Calculated properties

half-Heusler HfNiSn by AM05 -> bulk modulus B_0 141 GPa
InAlP2 [I-42d] by PBE0 -> volume 23 A^3/atom
Ca4GdO(BO3)3 [Cm] by revPBE -> high-frequency relative permittivity 3.19
Sn2P2Se6 [P2_1/c] by OFR2 -> lattice parameter a 6.807 angstrom, unit-cell parameter b 7.650 angstrom, c-axis lattice parameter 11.811 angstrom, beta 124.60 °; vs measured: a = 6.81, b = 7.679, c = 11.706 Å (diffraction structure determination, on the paper's own axes)
zinc-blende BP [F-43m], on the r2SCAN structure by r2SCAN with independent particles and HSE06's gap, at 589 nm -> refractive index 2.95, optical birefringence 0.000; vs measured: refractive index 3.1 (zincblende, 300 K)
AlB2-type MnB2 [P6/mmm] by vdW-DF-cx -> longitudinal sound speed 9.19 km s⁻¹, S-wave velocity V_S 5.54 km s⁻¹, T_Debye 920 K; vs measured: Debye temperature 632 K (calorimetric, low-temperature specific heat)
Zr5Sn3 [P6_3/mcm] by B3LYP -> lattice parameter a 8.579 angstrom, c-axis lattice parameter 5.841 angstrom; vs measured: a = 8.461, c = 5.777 Å (hexagonal Mn5Si3-type, powder XRD Rietveld refinement)
CaZnOS [P6_3mc] by PBE0 -> calculated E_gap 4.7 eV; vs measured: band gap 3.7 eV (hexagonal)
half-Heusler LuPtBi [F-43m] by DFT (PBEsol) -> longitudinal sound speed 3.50 km s⁻¹, S-wave velocity V_S 1.84 km s⁻¹, T_Debye 213 K; vs measured: Debye temperature 190 K (cubic half-Heusler, calorimetric, specific heat)
Co2SiO4 [Pnma] by PBE0 -> formation energy per atom -2.1 eV atom⁻¹; vs measured: formation enthalpy -353 kcal/mol (single crystal, 298 K)
Na2SiO3 [Cmc2_1] by PET-OMat (a learned potential that was trained on PBE), at its own relaxed structure and not DFT's -> volume 13 A^3/atom; vs measured: volume 12.58 Å³/atom (diffraction)
Fe2GeO4 [Fd-3m] by RPBE -> m_spin(Fe) 3.44 Bohr magnetons; vs measured: ordered moment 4.05 μB (for Fe, the largest amplitude of a modulated moment, at 1.8 K, by neutron diffraction, on a powder)
BaSn5 [P6/mmm] by rVV10 -> volume 31 A^3/atom
double perovskite Sr2CaWO6 [P2_1/c], structure from r2SCAN relaxation by DD-r2SCANH with spin-orbit coupling -> calculated E_gap 5.6 eV; vs measured: band gap 3.51 eV (double perovskite, powder, optical gap quoted from earlier work)
β-BeI2 by B3LYP (remark: it relaxed far from the starting structure) -> calculated E_g^dir 5.64 eV
BaV2O6·H2O [P2_12_12_1] by revPBE+D3, Reuss's bound, as under hydrostatic pressure -> bulk modulus B_0 31 GPa
In [I4/mmm] by HSE06 hybrid DFT (remark: from a calculation that gave no moduli) -> elastic constant C11 48.3 GPa, elastic constant C12 31.4 GPa, elastic constant C13 41.0 GPa, elastic constant C33 40.4 GPa, elastic constant C44 5.9 GPa, elastic constant C66 2.9 GPa; vs measured: C11 44.5 GPa (single crystal, 293 K), C12 39.5 GPa (single crystal, 293 K), C13 41.51 GPa (tetragonal, single crystal, 300 K, adiabatic), C33 45.2 GPa (body-centered tetragonal, single crystal, 298 K, adiabatic), C44 6.51 GPa (tetragonal, single crystal), C66 12 GPa (tetragonal, In type)
cubic Ag2MoO4 by PBE0 -> lattice parameter a 9.381 angstrom; vs measured: a = 9.28 Å (H1_1 (spinel type), diffraction)
Na2O2 [P-62m] by MS2 -> volume 12 A^3/atom; vs measured: volume 12.48 Å³/atom (diffraction)
Ba3Dy2P4S16 [Pbcn] by optB88-vdW (remark: 4f levels left out) -> calculated E_g^dir 2.25 eV
chalcopyrite CuAlS2 by PBE+D3 -> elastic constant C33 121 GPa, elastic constant C44 48.8 GPa, elastic constant C66 48.6 GPa
hcp Tb [P63/mmc] by revTPSS -> bulk modulus B_0 41 GPa; vs measured: bulk modulus 38.7 GPa (α, 298 K)
orthorhombic ZnSb [Pbca] by r2SCAN+rVV10 -> bulk modulus B_0 59 GPa; vs measured: bulk modulus 54.75 GPa (single crystal, 300 K, Hill average of ultrasonic elastic constants)
LaRu4Sb12 [Im-3] by RPBE -> formation energy per atom -0.3 eV atom⁻¹